[PBEsol+DMFT] Co2Ni3Pd2 in Cm, +4.5% shear deformation between [010] and [100]: maximum long-time d-shell magnetic moment in the paramagnetic phase = 1.589 μ_B, maximum short-time (τ = 0) d-shell moment = 1.872 μ_B
[WC] Cr2HfN2Ti in Pm: D(E) averaged from about 0.2 eV below to about 0.2 eV above E_F = 0.651 states/eV per atom, spin polarization near the Fermi level = -9.22 %, maximum local spin moment = 0.893 μ_B
[evGW@r²SCAN] LaNa2SSbTe3 in Pm: calculated energy gap = 2.12 eV
[PBEsol] Ge4MnRu3 in R3: D(E) averaged from about 0.2 eV below to about 0.2 eV above E_F = 0.718 states/eV per atom, spin polarization near the Fermi level = 3.81 %, maximum local spin moment = 2.420 μ_B
[LAK] Al5Co4Zr in P4/mmm (remark: doubtful: it includes the strain energy of another functional's geometry): enthalpy of formation = -0.40 eV atom⁻¹
[PBEsol] As5Ce in P21/m: crystal density = 6.618 g/cm^3, mean distance to the closest neighbouring atom = 2.551 Å, a = 4.701 Å, cell parameter along the b axis = 10.15 Å, lattice parameter c = 5.804 Å, conventional unit cell angle β = 111.2 deg
[HSE06] Mo2Te6V in C2/m: maximum local spin moment = 1.973 μ_B
[optPBE-vdW] Co2Ta in Fd-3m: lowest optical phonon frequency at Γ (imaginary shown as negative) = -75.48 cm⁻¹
[PBEsol] Bi4Hf5 in I4/m: enthalpy of formation = -0.20 eV atom⁻¹
[BEEF-vdW] anticotunnite Mg2Si, +1.6% [001] uniaxial strain: volume = 19.8 Å³ per atom; vs expt.: unstrained Mg2Si (Fm-3m): volume 21.22 Å³/atom (diffraction)
[PET-OMat-S (machine-learned potential)] EuS2 in P21/c: enthalpy of formation = -1.44 eV atom⁻¹
[PBEsol] Ag5Pt3 in Cmmm: volume = 15.9 Å³ per atom
[r²SCAN+D3(BJ)-ATM] Hf3NbO8 in Cmmm, -2% [001] uniaxial strain (remark: doubtful: a missing or small moment may come from starting with too little spin, or none): D(E) averaged from about 0.4 eV below to about 0.4 eV above E_F = 0.407 states/eV per atom
[PBEsol] O3Sr2Zn in P-3m1 (remark: doubtful: the cell is unstable against strain in DFT): C11 = 127.1 GPa, C12 = 133.7 GPa, C13 = 73.54 GPa, C33 = 190.5 GPa, C44 = 44.86 GPa
[HSE06] AuNb2 in C2/m: D(E) averaged from about 0.2 eV below to about 0.2 eV above E_F = 0.692 states/eV per atom
[HSE06] Mo15Ta in Pm-3m, +1% biaxial strain parallel to (001) (remark: doubtful): energy difference ΔE with respect to the unstrained lattice = 5.584 meV atom⁻¹